{"formula": "BaCuAs", "sg": "P-6m2", "xc": "PBEsol", "bulk modulus [GPa]": 59}
{"formula": "ordered PbS0.2Te0.8", "sg": "R3m", "xc": "r2SCAN+rVV10", "calculated smallest direct gap [eV]": 1.035}
{"formula": "BiGaSeO6", "sg": "P312", "case": "on the lattice of BiGaTeO6", "xc": "r2SCAN", "mean distance to the nearest neighbour [Å]": 1.923, "mean distance from the Se site to its 6 nearest neighbours [Å]": 1.836}
{"formula": "CaSnP2", "sg": "I-42d", "xc": "PET-OMat-S (machine-learned potential)", "volume [Å³/atom]": 27.2}
{"formula": "B3 BeSe", "case": "(110) biaxial strain, ε = +1.6%", "xc": "PET-OMat-S (machine-learned potential)", "volume [Å³/atom]": 17.8}
{"formula": "Ag2Zn5Al", "sg": "I4/mmm", "xc": "OFR2", "density of states within about 0.2 eV of the Fermi level [states/eV per atom]": 0.316}
{"formula": "InGaTe", "sg": "P3m1", "case": "-2% uniaxial strain along [0001]", "xc": "r2SCAN+SOC", "density of states within about 0.2 eV of the Fermi level [states/eV per atom]": 0.295, "mean Fermi velocity [10⁵ m/s]": 7.733, "energy relative to the unstrained cell [meV/atom]": 1.033, "uniaxial stress, positive in tension [GPa]": -0.482}
{"formula": "GeMo3C3Sn", "sg": "Amm2", "xc": "r2SCAN", "density [g/cm³]": 6.789, "mean distance to the nearest neighbour [Å]": 2.112, "lattice constant a [Å]": 3.420, "lattice constant b [Å]": 7.305, "lattice constant c [Å]": 10.09, "mean distance from the Mo site to its first shell of neighbours [Å]": 2.040}
{"formula": "YHfZr2", "sg": "Cmmm", "xc": "PBEsol", "density [g/cm³]": 7.928, "mean distance to the nearest neighbour [Å]": 3.196, "lattice constant a [Å]": 6.443, "lattice constant b [Å]": 9.150, "lattice constant c [Å]": 3.196, "mean distance from the Y site to its 12 nearest neighbours [Å]": 3.218}
{"formula": "V5Zn", "sg": "Cmmm", "xc": "r2SCAN+D3(BJ)-ATM", "density of states within about 0.2 eV of the Fermi level [states/eV per atom]": 1.021}
{"formula": "CdO", "sg": "I4/m", "xc": "CAM-B3LYP", "calculated smallest direct gap [eV]": 4.438, "experimental value": "CdO (Fm-3m): smallest direct gap = 2.29 eV (polycrystal, Burstein-shifted, degenerate n-type, 0.9-1.6e20 electrons per cm3, photocurrent quantum-yield spectra)"}
{"formula": "Ba2Pd2SiGe5", "sg": "Amm2", "xc": "PBEsol", "density [g/cm³]": 7.021, "mean distance to the nearest neighbour [Å]": 2.678, "lattice constant a [Å]": 6.384, "lattice constant b [Å]": 6.395, "lattice constant c [Å]": 10.18, "mean distance from Si to its 4 nearest neighbours [Å]": 2.601}
{"formula": "ordered Sc0.5In0.5N", "sg": "Pmmn", "case": "uniaxial strain ∥ [001]: -2%", "xc": "HSE06", "calculated smallest direct gap [eV]": 3.343}
{"formula": "MgCaSe2", "sg": "R3m", "xc": "PBEsol", "birefringence (extraordinary less ordinary index)": -0.031}
{"formula": "CsInSe2", "sg": "I-4m2", "case": "in the unit cell of CsInTe2", "xc": "MS2", "calculated band gap [eV]": 0.93, "experimental value": "unstrained CsInSe2 (phase not stated): band gap = 2.81 eV"}
{"formula": "half-Heusler TiCoSb", "sg": "F-43m", "case": "+0.75% biaxial strain in the (001) plane", "xc": "AM05", "hole mass (harmonic mean over directions) [m_e]": 0.771, "experimental value": "unstrained TiCoSb (half-Heusler C1b, F-43m): hole mass = 1.9 m_e (single crystal, heavy holes, ARPES)"}
{"formula": "Na3BrF2", "sg": "P-3m1", "xc": "SOGGA11", "calculated band gap [eV]": 4.30}
{"formula": "Cd3HgS2Te2", "sg": "P3m1", "case": "at 6 GPa", "xc": "HSE06", "volume [Å³/atom]": 27.3}
{"formula": "LaCuAlGa2", "sg": "Fmm2", "xc": "optB88-vdW", "density of states within about 0.4 eV of the Fermi level [states/eV per atom]": 0.337}
{"formula": "hexagonal RhB", "xc": "r2SCAN", "density of states within about 0.2 eV of the Fermi level [states/eV per atom]": 0.125}
{"formula": "CuBiOTe", "sg": "P4/nmm", "case": "uniaxial strain ∥ [100]: +0.75%", "xc": "HSE06", "calculated band gap [eV]": 0.47, "experimental value": "unstrained CuBiOTe (P4/nmm): band gap = 0.4 eV (approximate value)"}
{"formula": "1T-VS2", "sg": "P-3m1", "case": "uniaxial strain ∥ [11-20]: +2.4%", "xc": "rVV10", "lowest optical phonon at the zone centre (negative if imaginary) [cm⁻¹]": 116.6}
{"formula": "Ag10PtAu", "sg": "Fmmm", "case": "+1.5% biaxial strain in the (100) plane", "xc": "HSEsol", "calculated band gap [eV]": 0.00}
{"formula": "SrMn2Sb2", "sg": "P-3m1", "xc": "r2SCAN", "remark": "not the ground state; doubtful: it relaxed to a cell whose proportions differ from the given one's by over 8%", "formation energy [eV/atom]": -0.60}